PBEsol predicts that K2NiF4-type K2CoF4 [I4/mmm] has a mass density of 3.348 g/cm³, a mean nearest-neighbour (NN) spacing of 2.177 Å, a lattice parameter a of 4.049 Å, a lattice parameter c of 12.90 Å and an avg. NN distance at the Co site (6 neighbors) of 2.014 Å. In the lab, it shows a density of 3.22 g/cm³ and a = 4.073, c = 13.087 Å (K2NiF4 type). PET-MAD-S 1.6 (machine-learned potential) gives matlockite-type BaFI [P4/nmm] (-1.5% uniaxial strain along [110]) a volume per atom of 29 Å3/atom. Experiment gives unstrained BaFI (P4/nmm) a volume of 28.74 Å³/atom (diffraction). PBEsol predicts that B32 LiZn has a mass density of 4.362 g/cm³, a mean nearest-neighbour (NN) spacing of 2.615 Å, a lattice parameter a of 6.039 Å and an avg. NN distance at the Zn site (8 neighbors) of 2.615 Å. As measured, LiZn (Fd-3m) has a = 6.222 Å (NaTl type (B32)). MACE-MPA-0 (machine-learned potential) predicts that Pd6GeSi2 [P-6] (+2% uniaxial strain along [0001]) has a volume per atom of 15 Å3/atom. GW (G0W0@PBE) gives t-hafnium(IV) oxide a calculated band-gap energy of 6.3 eV. In experiments on HfO2 (amorphous), the band gap is 5.7 eV (electron energy loss spectroscopy). PBE+D3(BJ) gives Sn5ZnO6 [Pm] a volume per atom of 17 Å3/atom. PET-OMat-S (machine-learned potential) predicts that Fe4Co2PtNi [C2/m] has a GH of 61.70 GPa, a Hill Young's modulus EH of 163.4 GPa, a νH of 0.324, a longitudinal sound velocity vl (polycrystalline) of 4.795 km/s, a S-wave velocity of the polycrystalline material of 2.448 km/s and a Debye temperature derived from elastic moduli of 356.7 K. PET-OMat-S (machine-learned potential) predicts that AlBNP [P3m1] (-1% biaxial strain in the (0001) plane) has a minimum optical phonon frequency ω_min at the Γ point (imaginary modes negative) of 173.7 cm⁻¹.